defect chalcopyrite zinc gallium sulfide / PBEsol / average volume per atom 20.4 Å³ per atom
Al11Ga (Amm2) / PET-MAD-S 1.6 (machine-learned potential) / average volume per atom 16.0 Å³ per atom
CdPbSSe (R3m), uniaxial [0001] strain of +1% / PBE / average volume per atom 25.2 Å³ per atom
NaPF6 (R-3) / SevenNet-0 (machine-learned potential) / average volume per atom 13.7 Å³ per atom [lab value: NaPF6 (Fm-3m): volume 13.79 Å³/atom (diffraction)]
rock-salt stannous selenide (Fm-3m), biaxially strained by +1% in the (001) plane / PET-OMat-S (machine-learned potential) / average volume per atom 28.3 Å³ per atom [lab value: unstrained SnSe (Fm-3m): volume 27.27 Å³/atom (diffraction)]
Cs2RbBiF6 (Fm-3m), -0.8% biaxial strain in the (001) plane / PET-OMat-S (machine-learned potential) / average volume per atom 24.4 Å³ per atom [lab value: unstrained Cs2RbBiF6 (Fm-3m): volume 22.96 Å³/atom (diffraction)]
AlGaAs2 (Pmn21) / SevenNet-l3i5 (machine-learned potential) / average volume per atom 23.7 Å³ per atom
IrNa4O4 (I4/m) / SevenNet-0 (machine-learned potential) / average volume per atom 14.2 Å³ per atom
PtTiSi (Pnma) / PBEsol / average volume per atom 14.5 Å³ per atom
CuAu2 (P-3m1), biaxially strained by +0.75% in the (0001) plane / PBE / average volume per atom 16.3 Å³ per atom
ZrPbO2Se (P4/mmm), at a pressure of 6 GPa / PBEsol / average volume per atom 17.6 Å³ per atom
plumbous oxide (Pmn21) / LDA / average volume per atom 17.8 Å³ per atom [lab value: PbO (P4/nmm): volume 19.88 Å³/atom (300 K, diffraction)]